Calculated properties

- NbSeS (No. 160), 2 + 2 superlattice: r2SCAN+rVV10 electronic density of states near the Fermi level (within about 0.4 eV) 0.702 states/eV per atom
- Al4N2PAs (No. 38): MS1 electronic density of states near the Fermi level (within about 0.4 eV) 0.096 states/eV per atom
- IrGa2 (No. 12): BLYP electronic density of states near the Fermi level (within about 0.4 eV) 0.275 states/eV per atom
- Al2PBi (No. 166): r2SCAN electronic density of states near the Fermi level (within about 0.4 eV) 0.366 states/eV per atom
- TlInSb4 (No. 191), 1 + 1 superlattice: TPSS electronic density of states near the Fermi level (within about 0.4 eV) 0.465 states/eV per atom
- Ti2W2Co2CuAg (No. 6), 1 + 1 superlattice: BEEF-vdW electronic density of states near the Fermi level (within about 0.4 eV) 0.824 states/eV per atom
- SrCuAlN (No. 129): PBEsol+D3(BJ)-ATM (remark: doubtful) electronic density of states near the Fermi level (within about 0.4 eV) 0.290 states/eV per atom
- HfZrNi2Si4 (No. 99): MS1 electronic density of states near the Fermi level (within about 0.4 eV) 0.596 states/eV per atom
- Ta2Mo3W3 (Pmmm), 1 + 1 superlattice: HSE06 electronic density of states near the Fermi level (within about 0.4 eV) 0.346 states/eV per atom
- MAX-phase V2CGe: HSE06 electronic density of states near the Fermi level (within about 0.4 eV) 0.421 states/eV per atom
- In4SeS (No. 38): OFR2 electronic density of states near the Fermi level (within about 0.4 eV) 0.271 states/eV per atom
- Ti5Cr (No. 189): TM electronic density of states near the Fermi level (within about 0.4 eV) 1.419 states/eV per atom, spin polarization around the Fermi energy 18.88 %, maximum spin magnetic moment on a single atom 2.595 μB
- LaCo (P63/mmc): PBEsol (remark: doubtful) electronic density of states near the Fermi level (within about 0.4 eV) 0.822 states/eV per atom
- Hf2Ti2Te3Se3 (No. 2), 2 + 2 superlattice: PBEsol electronic density of states near the Fermi level (within about 0.4 eV) 0.634 states/eV per atom, spin polarization around the Fermi energy 4.58 %, maximum spin magnetic moment on a single atom 0.258 μB
- YSiGe (No. 191), 1 + 1 superlattice: mBEEF electronic density of states near the Fermi level (within about 0.4 eV) 0.451 states/eV per atom
- MoPdPt (No. 65), 1 + 1 superlattice: SG4 electronic density of states near the Fermi level (within about 0.4 eV) 0.749 states/eV per atom
- UAsS (No. 129): LDA electronic density of states near the Fermi level (within about 0.4 eV) 1.720 states/eV per atom, spin polarization around the Fermi energy 63.58 %, maximum spin magnetic moment on a single atom 1.798 μB; vs measured: ordered moment = 1.24 μB (for U, by neutron scattering)
- CuRuAl2 (P4/mmm), 1 + 1 superlattice: LDA electronic density of states near the Fermi level (within about 0.4 eV) 0.299 states/eV per atom
- HfTiInAl (P4mm): r2SCAN electronic density of states near the Fermi level (within about 0.4 eV) 0.703 states/eV per atom
- CoIrNiPtCu6 (No. 1), 2 + 2 superlattice: r2SCAN electronic density of states near the Fermi level (within about 0.4 eV) 0.543 states/eV per atom, spin polarization around the Fermi energy -18.59 %, maximum spin magnetic moment on a single atom 1.886 μB
- Hf4Au2AlIn (No. 123), 1 + 1 superlattice: LDA electronic density of states near the Fermi level (within about 0.4 eV) 0.825 states/eV per atom
- W2B3 (Cmcm): PBEsol electronic density of states near the Fermi level (within about 0.4 eV) 0.389 states/eV per atom
- LuGe (No. 63): HSE06 electronic density of states near the Fermi level (within about 0.4 eV) 0.356 states/eV per atom
- Hf2Zr2RuRh3 (No. 8), 2 + 2 superlattice: LDA electronic density of states near the Fermi level (within about 0.4 eV) 0.498 states/eV per atom
- TiRh2Si (No. 139): vdW-DF-cx electronic density of states near the Fermi level (within about 0.4 eV) 0.542 states/eV per atom
- Zn2SeS (No. 123), 1 + 1 superlattice: PBEsol electronic density of states near the Fermi level (within about 0.4 eV) 0.299 states/eV per atom
- BaSrNi2Zn2Ge4 (No. 21): PBEsol electronic density of states near the Fermi level (within about 0.4 eV) 0.499 states/eV per atom
- InSn (No. 187), 1 + 1 superlattice: TPSS electronic density of states near the Fermi level (within about 0.4 eV) 0.538 states/eV per atom
- Pd2Al (No. 140): vdW-DF3-opt1 electronic density of states near the Fermi level (within about 0.4 eV) 0.368 states/eV per atom
- Pd3Cu2 (No. 166): PBEsol electronic density of states near the Fermi level (within about 0.4 eV) 0.929 states/eV per atom
- MnAg4ZnAl2 (No. 123): MS0 electronic density of states near the Fermi level (within about 0.4 eV) 0.314 states/eV per atom, spin polarization around the Fermi energy -22.64 %, maximum spin magnetic moment on a single atom 3.992 μB
- CoNi3Se2S2 (No. 35), 1 + 1 superlattice: MGGAC electronic density of states near the Fermi level (within about 0.4 eV) 0.627 states/eV per atom, spin polarization around the Fermi energy 35.16 %, maximum spin magnetic moment on a single atom 1.753 μB